Simulation summary

r²SCAN+rVV10 gives a tetragonal Be4 Cd1 Te5(118) slab [I-4m2] a surface formation energy of 0.60 J/m².

r2SCAN meta-GGA predicts that a rhombohedral Al7 Ta4 Zr2(0001) slab [R-3m] (slab: large) has an Ead of H using r²SCAN of -0.47 eV.

r2SCAN meta-GGA predicts that tetragonal Al1 Ga1 S2 Se2 Yb1 [P4] has a ρ_calc of 5.02 g/cm³, an energy above the lowest-energy combination of other phases of 70 meV/atom and a crystal binding energy relative to isolated atoms of 4.08 eV per atom.

r2SCAN meta-GGA predicts that orthorhombic ordered Ba0.75Sr0.25Al2 [Pmm2] has a bulk modulus K of 40 GPa.

r2SCAN meta-GGA predicts that cubic C7 N1 Ti8 [Fm-3m] has a magnetic moment per atom of 0.00 μ_B/atom.

r2SCAN meta-GGA gives triclinic Al8 Nd3 O48 Sr13 Ta8 [P1] (remark: 4f moments left out; the magnetic order is undecided) a largest site-resolved magnetic moment of 0.30 Bohr magnetons, a saturation magnetisation μ_0M_s of 0.00 T and an energetic preference for ferromagnetism over the lowest-lying alternative ordering of -4 meV per magnetic atom.

r²SCAN+U gives triclinic Cu1 Ga2 Li1 O12 Sr2 Te2 [P-1] a volume of 13.1 Å³/atom.

a learned potential, on a structure that the potential relaxed and DFT didn't gives orthorhombic Ca2 Cu1 S4 Y1 [Pnma] a MLIP-relaxed volume (no DFT relaxation) of 22.22 Å³/atom, an energy of formation ΔEf from a machine-learned interatomic potential at the geometry optimized with that potential rather than DFT of -2.011 eV per atom and a machine-learned force field energy above the hull of competing phases (MLFF-optimised geometry, not optimised by DFT) of 49 meV/atom.

r2SCAN meta-GGA predicts that Zr4Tl4C3 [R-3m] has a ρ_calc of 9.40 g/cm³, a crystal binding energy relative to isolated atoms of 5.52 eV per atom and a DOS at the Fermi level of 0.24 per eV per atom.

r²SCAN+rVV10 gives triclinic Mo2 Nb3 Os1 Te8 [P1] a largest site-resolved magnetic moment of 0.23 Bohr magnetons, a saturation magnetisation μ_0M_s of 0.00 T, a spin polarization ratio at the Fermi energy (absolute value) of 0.00 % and an energetic preference for ferromagnetism over the lowest-lying alternative ordering of -8 meV per magnetic atom.

r²SCAN+rVV10 predicts that the (0001) surface of Ga2GeSe2 [P3m1] has a surface formation energy of 0.13 J/m².

r2SCAN meta-GGA predicts that NaAc3GeS3 [Pm-3m] has a volume of 30.0 Å³/atom.

r²SCAN+rVV10 predicts that triclinic Al1 As6 Ga3 In2 [P1] has a volume of 24.3 Å³/atom.

r²SCAN, without spin-orbit coupling, over all directions predicts that monoclinic Al2 Cu1 Na1 S4 [Pc] has an effective mass of electrons of 0.29 m0.

r2SCAN meta-GGA gives Be5TiN4 [Pmmn] a theoretical Eg^dir of 1.07 eV.

r2SCAN meta-GGA predicts that tetragonal Al1 Ga2 Hf1 [I4/mmm] has a volume of 16.7 Å³/atom.

r2SCAN meta-GGA predicts that tetragonal Al2 Mn1 [I4/mmm] (no spin) has a ρ_calc of 4.66 g/cm³, a crystal binding energy relative to isolated atoms of 3.53 eV per atom and a DOS at the Fermi level of 2.236 per eV per atom.

r²SCAN+rVV10 gives a rhombohedral Na1 Sb1 Se2(10-11) slab [R-3m] a surface formation energy of 0.39 J/m².

HSE06 hybrid DFT gives monoclinic thallium monosulfide [C2/c] a theoretical energy band gap of 1.21 eV. Experiment gives TlS (I4/mcm) a band gap of 0.94 eV (thermal gap from electrical transport).

r²SCAN+rVV10 predicts that a monoclinic Na1 Se2 Si1(111) slab [P2/m] has a surface formation energy of 0.32 J/m².

r2SCAN meta-GGA gives the (01-15) surface of HfTi2C2 [R-3m] a surface formation energy of 2.04 J/m².

DFT (PBEsol) gives hexagonal O4 Rb1 Sc15 [P-6m2] a volume of 19.1 Å³/atom.

r2SCAN meta-GGA gives rhombohedral As1 N1 Th1 Zn1 [R-3m] a magnetic moment per atom of 0.00 μ_B/atom.

r2SCAN meta-GGA gives CrZr31O15N33 [P1] a volume of 13.0 Å³/atom.